First-principles data

Within DFT-r2SCAN, Co substituting for Ru in Hf2RuSi2 (C2/m) (1 in 6) is found to have a lattice constant a of 9.910 Å, a lattice constant b of 3.963 Å, a lattice constant c of 9.409 Å, a mean distance from the doped site to its 4 nearest neighbours of 2.298 Å and a change in volume per atom of -1.063 %.

Within DFT-HSE06, ordered TlCl0.6Br0.4 (C2/m) is found to have a lattice constant a of 16.62 Å, a lattice constant b of 4.557 Å, a lattice constant c of 11.91 Å, a density of 5.876 g/cm³, a mean distance to the nearest neighbour of 3.154 Å and a β of the conventional cell of 126.2 °.

Within DFT-r2SCAN, SnGe4 (I41/a) is found to have a lattice constant a of 9.251 Å and a lattice constant c of 5.866 Å.

BaNi2As2O8 (R-3) was studied in DFT-HSE06, where its lattice constant a equals 4.950 Å and its lattice constant c equals 24.17 Å. Measurements on BaNi2As2O8 (R-3) find a = 4.945, c = 23.61 Å (diffraction).

Within DFT-PBEsol, MnGe4Se5 (I4) is found to have a lattice constant a of 8.714 Å, a lattice constant c of 5.515 Å, a density of 5.870 g/cm³, a mean distance to the nearest neighbour of 2.690 Å and a shortest distance between two atoms of 2.667 Å.

Within DFT-r2SCAN, Y2RhAl8 (P4/mmm) is found to have a lattice constant a of 4.262 Å and a lattice constant c of 11.15 Å.

ordered Cd0.75Zn0.25O (Cmmm) was studied in DFT-r2SCAN, where its lattice constant a equals 6.528 Å, its lattice constant b equals 9.162 Å and its lattice constant c equals 3.278 Å.

ordered BeS0.5Se0.5 (I-42d) was studied in DFT-r2SCAN, where its lattice constant a equals 5.021 Å and its lattice constant c equals 10.03 Å.